Simulation summary

Formula & Space group & Case & Method & Result & experimental value \\
\hline
AlGaNP & P1 & - & hybrid DFT (HSE06) & cell volume per atom 15 Å^3/atom & - \\
Zr$_4$W & I4/m & - & rev-vdW-DF2 & electronic DOS in a window of about ±0.2 eV centered on the Fermi energy 1.255 states/eV per atom & - \\
In$_7$P$_4$Sb$_3$ & R3m & - & DFT (r2SCAN) & lowest Γ-point phonon frequency excluding acoustic modes (imaginary reported as negative) 23.38 cm⁻¹; mean κ$_{lat}$ (T = 300 K) 9.760 W/m-K; basal-plane (⊥ c) lattice thermal conductivity at T = 300 K 11.06 W/m-K; κ$_{ph}$ ∥ c at 300 K 7.160 W/m-K; directionally averaged lattice thermal conductivity at 300 K without isotope scattering 9.798 W/m-K & - \\
zircon-type LuPO4 & I41/amd & - & PBEsol+D3(BJ) & cell volume per atom 11 Å^3/atom & volume = 11.44 Å³/atom (298 K, diffraction) \\
Y$_3$Zn$_2$CdIn$_6$ & C2/m & - & DFT (r2SCAN) & cell volume per atom 23 Å^3/atom & - \\
AgAlCOCl4 & P-1 & - & r2SCAN+D3(BJ) & cell volume per atom 24 Å^3/atom & - \\
Sc$_2$SbBi & P6$_3$/mmc & under biaxial strain of +1% in the (0001) plane & hybrid DFT (HSE06) & electronic DOS in a window of about ±0.2 eV centered on the Fermi energy 0.142 states/eV per atom; strain energy 1.844 meV atom⁻¹; average in-plane normal stress (+ tensile, − compressive) 1.067 GPa & - \\
rock-salt strontia & Fm$\bar{3}$m & -0.5% strain applied along the [110] axis & HSE06+BSE & electron–hole binding energy of the lowest direct excitonic state 0.431 eV; lowest bright exciton energy 4.436 eV; n at 589 nm including e–h interaction 2.070 & unstrained SrO (Fm-3m): refractive index = 1.87 (at 589.3 nm, 293 K) \\